Computed values

[GGA-PBEsol] Co2P (Fm-3m): atomic volume = 11.1 Å^3/atom; vs observed: Co2P (Pnma): volume = 10.92 Å³/atom (diffraction)
[GGA-PBE] Sr2MgB2O6 (C2/m), +1.5% biaxial strain in the (010) plane, other dimensions held (remark: doubtful): reciprocal of the direction-averaged inverse hole effective mass = 2.551 m₀
[PBE+D3(BJ)] 1T-HfSe2 (P-3m1), -0.75% biaxial strain in the (0001) plane: frequency of the lowest Γ-point optical mode (negative values denote imaginary frequencies) = 99.72 cm^-1
[GGA-PBEsol] NiAl2 (I4/mmm), -0.5% biaxial strain in the (001) plane: atomic volume = 13.1 Å^3/atom
[HSE06@PBE] LaH2F (P6/mmm), uniaxial strain ε = +1.6% along [11-20]: computed bandgap energy = 3.12 eV
[PBE+D3(BJ)] Hf2SSe3 (P3m1), -1% (0001) biaxial strain: atomic volume = 23.2 Å^3/atom
[rev-vdW-DF2] AlB3N3P (P-6m2): ΔHf = 1.37 eV atom⁻¹
[SevenNet-l3i5+D3(BJ) (machine-learned potential)] In2Ga6Te3Se5 (P3m1), under an applied pressure of 0.5 GPa: atomic volume = 27.6 Å^3/atom
[GGA-PBEsol] InGaPAs (R3m), +0.5% biaxial strain in the (0001) plane: lattice constant a = 4.090 Å, lattice parameter c = 20.07 Å, D_calc = 4.977 g/cm3, mean distance to the closest neighbouring atom = 2.472 Å, shortest bond length from In to its first coordination sphere = 2.544 Å, maximum first-shell In–neighbour separation r_max = 2.569 Å
[r²SCAN] CdMnSe2 (Cm), uniaxial strain ε = +0.75% along [001]: average electron effective mass = 0.18 m₀
[rSCAN] Nb4P2O (P-6m2): computed bandgap energy = 0.00 eV
[GGA-PBEsol] Ca3SiSe (Imma), -3% (001) biaxial strain: computed bandgap energy = 0.23 eV